Calculations on NO2SmTi (Pmn21, no. 31) with HSE (remark: 4f levels left out) yield a computed direct band gap of 2.76 eV.
Calculations on Y15Ga3TeS11 (P1) with RPBE (remark: −0.32 eV and −0.55 eV on other faces) yield an energy of nitrogen adsorption with the revised Perdew–Burke–Ernzerhof (RPBE) functional of -0.33 eV.
With r²SCAN, we obtain for Mg3Pb3Sc2(10-10) surface (P63/mcm, no. 193) a γ_surf of 0.77 J/m².
Calculations on Ba3GeO (Im-3) with r2SCAN+rVV10, harmonic yield a r2SCAN frequency of the lowest optical mode at Γ (negative values denote imaginary frequencies) of 13 cm-1, a r2SCAN frequency of the highest-lying Γ phonon before the LO-TO correction of 298 cm-1, a minimum r2SCAN phonon frequency at cell-doubling zone-boundary points (negative if imaginary) of -18 cm-1 and a highest lattice vibrational frequency from the r2SCAN meta-GGA of 312 cm-1.
With r2SCAN+D4, we obtain for Ge2Te3 (R-3m) a V/N of 27.8 Å3/atom.
Calculations on Al25Co21Cu6Ge2 (Cmmm, no. 65) with r²SCAN yield a heat of formation of -0.44 eV per atom.
Calculations on ErInPt4 (F-43m, no. 216) with r²SCAN yield a bulk modulus of 183 GPa.
With HSE, we obtain for Al13Ca3Gd9N4O44Si7 (C2, no. 5) a computed direct band gap of 4.47 eV.
Calculations on BeSeTeZn(11-20) surface (R3m, no. 160) with r2SCAN+rVV10 yield a γ_surf of 0.55 J/m².
With HSE, we obtain for F6KV (Ia-3, no. 206) a computed bandgap of 5.16 eV.
With r²SCAN, we obtain for YTaC2 (Pnma) a V/N of 13.9 Å3/atom.
With r²SCAN, we obtain for Al2Cd2O5 (Cc, no. 9) a heat of formation of -2.33 eV per atom.
With HSE, we obtain for double perovskite Ca2GdO6Ta a computed bandgap of 5.44 eV.
Calculations on CaMnAlO4 (Pnma) with r²SCAN yield a V/N of 12.3 Å3/atom.
With r2SCAN+U, we obtain for GaO16Sr8V3 (C2/m, no. 12) a computed bandgap of 0.59 eV.
Calculations on Ca6Cu23 (Fm-3m) with r²SCAN yield a computed bandgap of 0.00 eV.
With r2SCAN+rVV10, we obtain for SbScZnZr5 (C2, no. 5) a mass density of 6.44 g/cm³, an energy relative to competing phases of 83 meV/atom, an E_coh per atom of 5.16 eV per atom and a N(EF) of 0.91 per eV per atom.
Calculations on a neutral cobalt-site vacancy in CoMnRhSb (F-43m, no. 216) with r²SCAN yield a total magnetic moment change ΔM upon vacancy formation of -2.99 μ_B.
With r²SCAN, we obtain for Rb4W4O13 (Cmcm) a heat of formation of -2.27 eV per atom.
Measurements on GeIn4S4 (Pa-3) find a volume of 24.75 Å³/atom (diffraction). Calculations on GeIn4S4 (Pa-3, no. 205) with HSE yield a V/N of 26.1 Å3/atom.
Calculations on Bi2O5Ti (Cm, no. 8) with r²SCAN yield a V/N of 15.5 Å3/atom.
With r²SCAN, we obtain for AlFeRuV(111) surface (P4/nmm, no. 129) (no spin) a work function of 4.28 eV.
With HSE06 with spin-orbit coupling where it matters, averaged at 300 K, over all directions, we obtain for Ag2GeS4Sr (I222, no. 23) (carriers: holes) an average hole effective mass (HSE06) of 0.44 mₑ.
Calculations on As6AuIr6Mg4 (Im-3m, no. 229) with r²SCAN yield a V/N of 16.5 Å3/atom.
With r²SCAN, we obtain for BaCu2SnS4 (P3121) a heat of formation of -0.97 eV per atom.
Calculations on GaNi4Sb3 (Pmm2, no. 25) with r²SCAN yield a mass density of 8.54 g/cm³, an energy relative to competing phases of 33 meV/atom, an E_coh per atom of 3.89 eV per atom and a N(EF) of 0.54 per eV per atom.
With r²SCAN, we obtain for ilmenite MgO3Ti(10-14) surface a γ_surf of 1.16 J/m².
With r²SCAN, we obtain for Ba4C9Sr2 (C2/m, no. 12) a net magnetization of 0.00 μB per atom.
Calculations on PbPd4 (I4/m, no. 87) with r²SCAN yield a net magnetization of 0.00 μB per atom.
Calculations on Pt6Pb2Si (P-62m) with r²SCAN yield a V/N of 17.6 Å3/atom.
With GGA-PBEsol, we obtain for Li2N4Zr3 (P3m1, no. 156) a bulk modulus of 152 GPa.
Calculations on CuF2ISSr2 (P4/nmm, no. 129) with r²SCAN yield a V/N of 21.4 Å3/atom.